[OFR2] L12 Ni3Fe, -3% uniaxial strain along [110], other dimensions held: magnetization M = 1.21 μB per atom; vs measured: unstrained Ni3Fe (Cu3Au type, Pm-3m): saturation moment per atom = 1.2 μB (ordered, approximate)
[MACE-MPA-0 (machine-learned potential)] CaHgO2 (P6_3/mmc): isotropic shear modulus μ (Hill approximation) = 15.70 GPa, modulus of elasticity (Hill average) = 43.57 GPa, c11 = 83.53 GPa, c12 = 32.08 GPa, c13 = 46.07 GPa, c33 = 236.2 GPa
[vdW-DF-cx] monoclinic NiP2 (C2/c): cell volume per atom = 14.4 Å3/atom; vs measured: volume = 14.50 Å³/atom (diffraction)
[GW (G0W0@PBE)] Ga3P2As (P3m1), -1.5% biaxial strain in the (0001) plane: theoretical smallest direct gap = 1.921 eV